Simulation summary

According to DFT (PBEsol), NaLiLaYTe4 (P2/m) has an atomic volume of 30.4 A^3/atom.

Experiment gives unstrained VPt (P4/mmm) a volume of 14.08 Å³/atom (diffraction). At the r2SCAN meta-GGA level, L10 VPt ((001)-plane biaxial strain: -1%) shows an atomic volume of 13.8 A^3/atom.

At the r2SCAN meta-GGA level, rhombohedral CdGa4Sb4Se (R3m, #160) shows an atomic volume of 28.9 A^3/atom.

At the r2SCAN meta-GGA level, tetragonal Hf4CuGa (I422, #97) shows an atomic volume of 18.9 A^3/atom.

According to DFT (PBEsol), trigonal Cd3Hg2Zn3S8 (P3m1, #156) (pressurized to 3 GPa) has an atomic volume of 21.8 A^3/atom.

According to rev-vdW-DF2, rhombohedral Ge2Sn2S3Se (R3m, #160) has an atomic volume of 24.2 A^3/atom.

At the HSE06 hybrid DFT level, orthorhombic YPdZn2Al (Imm2, #44) shows an atomic volume of 18.5 A^3/atom.

At the r2SCAN meta-GGA level, Zr2MoC (P-6m2) shows an atomic volume of 16.8 A^3/atom.

At the HSEsol level, Ni9In2Sb (P-3m1) (remark: doubtful) shows an atomic volume of 12.5 A^3/atom.

At the LAK level, monoclinic In2GaAlSb4 (Pm, #6) shows an atomic volume of 34.1 A^3/atom.

At the WC level, K2BaMo2O8 (R-3m) shows an atomic volume of 16.7 A^3/atom.

At the DFT (PBEsol) level, Sr4O2IBr3 (Cm) shows an atomic volume of 27.6 A^3/atom.

As measured, YC2 (I4/mmm) has a volume of 13.95 Å³/atom (diffraction). At the PET-OMAD-S (machine-learned potential) level, tetragonal YC2 (I4/mmm) shows an atomic volume of 13.5 A^3/atom.

According to DFT-LDA, monoclinic VMoNbS6 (Cm, #8) ((001)-plane biaxial strain: +2%) has an atomic volume of 17.3 A^3/atom.

At the DFT (PBEsol) level, monoclinic NaSr2LaTe4 (P2/m, #10) shows an atomic volume of 34.6 A^3/atom.

Experimentally, CdTe (F-43m) has a volume of 34.01 Å³/atom (diffraction). At the DFT (PBEsol) level, CdTe shows an atomic volume of 34.2 A^3/atom.

At the r2SCAN meta-GGA level, hexagonal TiPdSn (P6_3/mmc, #194) shows an atomic volume of 17.5 A^3/atom.

Measurements on SrAu5 (P6/mmm) find a volume of 21.10 Å³/atom (diffraction). At the r²SCAN+rVV10 level, SrAu5 (F-43m) shows an atomic volume of 20.3 A^3/atom.

At the r2SCAN meta-GGA level, trigonal Hf3Si5C8 (P3m1, #156) shows an atomic volume of 12.4 A^3/atom.

At the HSE06 hybrid DFT level, cubic NbZrMo4 (F-43m, #216) shows an atomic volume of 17.4 A^3/atom.

As measured, unstrained SiC (P3m1) has a volume of 10.35 Å³/atom (diffraction). At the MEAM (force field) level, 33R-SiC ((0001)-plane biaxial strain: +3%) shows an atomic volume of 10.9 A^3/atom.

As measured, SrZnO2 (Pnma) at ambient pressure has a volume of 13.90 Å³/atom (diffraction). According to PET-MAD-S 1.6+D3(BJ) (machine-learned potential), orthorhombic SrZnO2 (Pnma, #62) (pressurized to 12 GPa) has an atomic volume of 12.0 A^3/atom.

At the DFT (PBEsol) level, AuInSb2 (P4mm) shows an atomic volume of 23.4 A^3/atom.

According to HSE06+D3(BJ), monoclinic Cu2Br3Cl (Pm, #6) (remark: doubtful) has an atomic volume of 23.7 A^3/atom.

At the rMS-RPBEl level, orthorhombic Hf2ZrGa3 (Cmmm, #65) ((001)-plane biaxial strain: +1.5%) shows an atomic volume of 18.6 A^3/atom.

At the HSE06 hybrid DFT level, cubic CoGaGe (F-43m, #216) shows an atomic volume of 14.4 A^3/atom.

According to DFT-LDA, trigonal CsRbTeF6 (P3, #143) ((0001)-plane biaxial strain: -1%) has an atomic volume of 17.3 A^3/atom.

At the HSE06 hybrid DFT level, orthorhombic V2GeSn (Pmm2, #25) shows an atomic volume of 19.3 A^3/atom.

At the PET-OMat-S (machine-learned potential) level, tetragonal Zn2SnPbSb4 (I-4, #82) shows an atomic volume of 33.5 A^3/atom.

At the PET-OMAD-S (machine-learned potential) level, CuNbAl2 (P4/mmm) shows an atomic volume of 14.6 A^3/atom.

When Cu2NiSn (Fm-3m) is measured, the volume is 13.26 Å³/atom (diffraction). According to BLYP, tetragonal Cu2NiSn (P4/mmm, #123) has an atomic volume of 14.7 A^3/atom.

According to HISS, YSc3In2N6 (P3m1) (+4.5% biaxial strain in the (10-10) plane) has an atomic volume of 12.9 A^3/atom.